Simulation summary

Q: What does r²SCAN give for Ti2CuZnSi2 [Pmn21]?
A: The E<sub>form</sub> is -0.50 eV atom⁻¹.

Task: estimate the r2SCAN+rVV10 result for nickel bismuthide (NiBi) [#51].
Answer: E<sub>form</sub> 0.05 eV atom⁻¹
Experiment gives NiBi (P63/mmc) a formation enthalpy of -7.41 kJ/mol (at 298 K, by solution calorimetry).

Q: What does r²SCAN give for Na2HfTeO6 [P-31c]?
A: The E<sub>form</sub> is -2.24 eV atom⁻¹.

Task: estimate the r²SCAN result for C6 Mo1 Sb2 Ti8 [#7].
Answer: E<sub>form</sub> -0.81 eV atom⁻¹

Q: What does r²SCAN give for B2 C4 Ta5 [#187]?
A: The E<sub>form</sub> is -0.69 eV atom⁻¹.

Q: What does r²SCAN give for Ru4 Sc3 W1 [#166]?
A: The E<sub>form</sub> is -0.54 eV atom⁻¹.

Q: What does r2SCAN+rVV10 give for Tb3SbSe3 [I4132]?
A: The E<sub>form</sub> is -1.94 eV atom⁻¹.

Task: estimate the r²SCAN result for Pb1 Pd1 Si1 [#198].
Answer: E<sub>form</sub> -0.08 eV atom⁻¹

Q: What does r²SCAN give for Ag20Bi3TcOF31 [Cm]?
A: The E<sub>form</sub> is -1.52 eV atom⁻¹.

Task: estimate the r²SCAN result for Ga1 Nd1 O12 Pb2 Sr1 Ti3 [#1].
Answer: E<sub>form</sub> -2.85 eV atom⁻¹

Task: estimate the r2SCAN+rVV10 result for Ge7 Te32 Zn16 [#111] (non-spin-polarized).
Answer: E<sub>form</sub> -0.29 eV atom⁻¹

Q: What does HSE06 give for silicon carbide (SiC) [#58]?
A: The E<sub>form</sub> is -0.23 eV atom⁻¹.
When SiC (β, cubic, F-43m) is measured, the formation enthalpy is -65.3 kJ/mol (298 K).